At the PBEsol+D4 level, tetragonal Cs₂AuH₅ (space group I4mm) (-1% biaxial strain in the (001) plane) shows an electron effective mass of 0.69 m0.

At the HSE06 level, L10 AuCu (+0.8% uniaxial strain along [110]) (remark: doubtful) shows an average Fermi velocity of 11.03 10⁵ m/s.

At the mBEEF level, cubic perovskite strontium titanate (+1.2% biaxial strain in the (111) plane) shows a V/N of 12.2 A^3/atom. Measurements on unstrained SrTiO3 (Pm-3m) find a volume of 11.91 Å³/atom (diffraction).

At the r2SCAN level, Fe6SnSi (space group P4/mmm) (+3.6% uniaxial strain along [110], other dimensions held) shows an electronic density of states near the Fermi level (within about 0.2 eV) of 0.742 states/eV per atom, a spin polarization near EF of -50.05 % and a max. atomic spin moment ms of 2.764 μ_B.

At the optB88-vdW level, tetragonal ScPb₂TaO₆ (space group P4/mcc) (remark: doubtful: it includes the strain energy of another functional's geometry) shows a total energy with respect to the I4/m-ordered phase of 22.62 meV/atom.

At the rev-vdW-DF2 level, monoclinic MnRuBr₆ (space group C2/m) shows a net magnetic moment μ of 0.70 μ_B/atom.

According to LDA, Tl2SnH5F (space group I4mm) has a formation energy of -0.15 eV/atom.

At the PET-MAD-S 1.6 (machine-learned potential) level, trigonal HgZn₅S₅Se (space group P3m1) shows an isotropic shear modulus μ (Hill approximation) of 27.41 GPa, an isotropic Young's modulus in the Voigt–Reuss–Hill (VRH) scheme of 72.54 GPa, a C11 of 104.3 GPa, a C12 of 50.72 GPa, a C13 of 43.54 GPa and a C33 of 132.4 GPa.

At the MACE-MPA-0 (machine-learned potential) level, monoclinic Pd₃IrGe₄ (space group C2/m) shows a formation energy of -0.34 eV/atom.

At the PBEsol level, cubic strontium aluminum niobate (Sr₂AlNbO₆) (space group Fm3̄m) (+3.6% uniaxial strain along [111], other dimensions held) shows a total energy per atom referenced to zero strain of 15.06 meV/atom and a uniaxial stress (tension positive) of 11.09 GPa.

At the BEEF-vdW level, trigonal BaRuCoO₆ (space group P3̄1m) shows an electronic density of states near the Fermi level (within about 0.4 eV) of 0.564 states/eV per atom, a spin polarization near EF of -29.17 % and a max. atomic spin moment ms of 1.074 μ_B.

At the HSE06+D3 level, monoclinic La₄SiGeBr₄ (space group P2/m) (+3.6% shear strain between [100] and [010]) shows an average distance from each atom to its closest neighbor of 3.050 Å, a minimum first-shell coordination distance d_min of La of 3.029 Å and a longest center-to-vertex distance in the La coordination polyhedron of 3.103 Å.

At the PBEsol level, tetragonal ZrTa₂C₃ (space group I4/mmm) (+2.4% uniaxial strain along [100]) shows an electronic density of states near the Fermi level (within about 0.2 eV) of 0.302 states/eV per atom, a total energy per atom referenced to zero strain of 8.980 meV/atom and a uniaxial stress (tension positive) of 10.38 GPa.

According to r2SCAN, tetragonal Ti₄MnPd₃ (space group P4/mmm) has an electronic density of states near the Fermi level (within about 0.2 eV) of 1.044 states/eV per atom, an isotropic shear modulus μ (Hill approximation) of 50.29 GPa, an isotropic Young's modulus in the Voigt–Reuss–Hill (VRH) scheme of 137.4 GPa, a C11 of 238.4 GPa, a C12 of 115.4 GPa and a C13 of 154.8 GPa.

At the PBEsol level, Ti4Nb4Ta4CoCu3 (space group P-43m) shows an electronic density of states near the Fermi level (within about 0.4 eV) of 0.979 states/eV per atom, a spin polarization near EF of -2.70 % and a max. atomic spin moment ms of 0.892 μ_B.

At the HSE06 level, tetragonal BeMnO₂ (space group I4̄2d) (remark: not the ground state) shows a max. atomic spin moment ms of 4.520 μ_B.

At the r2SCAN level, RuCoAg2Al6 (space group P3m1) (-3.6% biaxial strain in the (10-10) plane) shows a calculated energy band gap of 0.00 eV.

At the rev-vdW-DF2 level, Ge4SF6 (space group R3) shows a formation energy of -1.80 eV/atom.

At the optPBE-vdW level, triclinic C₁₀H₂CuF₁₂O₄ (space group P1̄) (at 4 GPa) shows a net magnetic moment μ of 0.03 μ_B/atom.

According to LDA, cubic RhBiSe (space group P2₁3) (at 6 GPa) has a calculated smallest direct gap of 0.734 eV.

At the r2SCAN level, tetragonal MgCdY₆In₄ (space group P4/mmm) shows a V/N of 26.5 A^3/atom.

At the PBEsol level, KO3Br (space group P21/m) (on the lattice of KO3Cl) shows an εs of 5.2. As measured, unstrained KO3Br (R3m) has a static permittivity of 7.3 (295 K, dielectric measurement at 2 MHz).

According to HSE06, trigonal Ba₃NbFe₂S₉ (space group P3̄m1) has an electronic density of states near the Fermi level (within about 0.4 eV) of 0.279 states/eV per atom, a spin polarization near EF of -4.83 % and a max. atomic spin moment ms of 3.976 μ_B.

At the r²SCAN+D3(BJ) level, beta-gallium telluride (at 6 GPa) shows a V/N of 26.3 A^3/atom. In experiments on GaTe (C2/m) at ambient pressure, the volume is 29.94 Å³/atom (diffraction).

At the PBEsol level, tetragonal Ag₃Zn₂F₇ (space group I4/mmm) shows an electron effective mass of 0.39 m0.

According to GLLB-SC, orthorhombic Sr₂Ca₂SiGe (space group Imma) has a directional harmonic mean hole mass ⟨1/mh*⟩⁻¹ of 0.547 m0.

According to HSE06+D3(BJ), C4H12I2CuN20 (space group P4nc) has a calculated energy band gap of 2.83 eV.

At the MACE-MPA-0 (machine-learned potential) level, cubic Y₄P₃Bi (space group Pm3̄m) shows a formation energy of -1.32 eV/atom.

At the r2SCAN level, tetragonal MgAu₅Ag₂ (space group I4/mmm) (-1.5% biaxial strain in the (100) plane) shows an electronic density of states near the Fermi level (within about 0.2 eV) of 0.275 states/eV per atom, a total energy per atom referenced to zero strain of 2.294 meV/atom and an average in-plane stress (tensile positive) of -1.509 GPa.

At the PBEsol level, cubic TiVO₃ (space group Pm3̄m) (remark: not the ground state; doubtful) shows an electronic density of states near the Fermi level (within about 0.2 eV) of 0.775 states/eV per atom and a max. atomic spin moment ms of 1.459 μ_B.

According to SevenNet-l3i5 (machine-learned potential), hexagonal Bi₂Si₃O₉ (space group P6₃/m) (-1.5% biaxial strain in the (10-10) plane) has a V/N of 14.1 A^3/atom.

According to LDA, cubic Cu₇Cd (space group Fm3̄m) (at 20 GPa) has an electronic density of states near the Fermi level (within about 0.2 eV) of 0.280 states/eV per atom.